Formula  Symmetry  Case  experiment  Theory  Remark  Ionization potential [eV]
wurtzite GaAs  P6_3mc  (10-10) face, d_slab = 10.4 Å  GaAs (F-43m): ionisation energy = 5.56 eV  DFT (PBE)  -  4.8
orthorhombic BP  Fmm2  ultrathin sheet, 2-layer  -  DFT-LDA  -  5.1
zinc-blende CdS  F-43m  (110) surface, 4.2 Å film  CdS (phase not stated): ionisation energy = 6.7 eV (single crystal, (110) face, 1x1 surface)  PW91  -  6.0
rhombohedral Tl2O  R-3m  ultrathin sheet, 4-layer  -  PBE+D4  -  4.6
CdI2-type MgI2  -  ultrathin sheet, 3-layer  -  PBE+D3(BJ)  -  6.3
monoclinic ZnHgCdS3  Cm  (010) face, d_slab = 4.1 Å  -  PBE+D3  -  5.8
rhombohedral AlBSb2  R3m  (11-20) face, d_slab = 8.0 Å  -  r2SCAN+rVV10  -  5.0
Cd2PI  P3m1  (11-20) surface, 8.7 Å film  -  DFT (PBEsol)  -  5.3
monoclinic Ga3Se2S  Cm  ultrathin sheet, 1 monolayer  -  PBEsol+D3(BJ)  doubtful  6.1
A-type Lu2O3  P-3m1  (0001) face, d_slab = 11.4 Å  -  PBE+D3(BJ)  -  6.5
orthorhombic SnTiS4  Imma  (110) face, d_slab = 5.0 Å  -  DFT-LDA  -  6.1
alpha-Fe2O3  R-3c  (0001) face, d_slab = 8.8 Å  Fe2O3 (hematite (alpha, corundum type), R-3c): ionisation energy = 6.6 eV (film, photoelectron spectroscopy)  r2SCAN meta-GGA  -  3.6
orthorhombic PtK2S2  Immm  (010) face, d_slab = 10.3 Å  -  DFT-LDA  -  4.3
monoclinic ordered Hf0.5Zr0.5S2  C2/m  ultrathin sheet, 1 monolayer  -  vdW-DF2  -  6.6
beta-Ga2O3  -  (100) face, d_slab = 6.1 Å  -  PW91  -  7.1
tetragonal SnCdTl2Te4  I-42m  (100) face, d_slab = 13.0 Å  -  DFT (PBE)  -  5.3
monoclinic BiSb3Se2Te4  Cm  (010) face, d_slab = 4.2 Å  -  PBE+D3(BJ)  -  4.7
zincblende AlP  -  (110) face, d_slab = 17.4 Å  -  PBE0@PBE  -  6.5
rhombohedral La2GeBr2  R-3m  ultrathin sheet, 1 monolayer  -  PBE0@PBE  -  5.2
monoclinic Al2In2N3P  Cm  (010) face, d_slab = 8.8 Å  -  PBE+D3(BJ)  -  5.3
rhombohedral PbHgSTe  R3m  (11-20) face, d_slab = 9.6 Å  -  PBEsol+D3(BJ)  -  5.0
orthorhombic GeSe  -  ultrathin sheet, 4-layer  GeSe (orthorhombic (GeS-type, Pnma)): ionisation energy = 5.47 eV (photoemission)  HSE06@PBE  -  5.0
monoclinic AlSc5N6  C2/m  (100) face, d_slab = 13.2 Å  -  DFT (PBEsol)  -  3.4
HfSnO4  P2/c  (001) surface, 7.9 Å film  -  PBE+rVV10L  -  6.0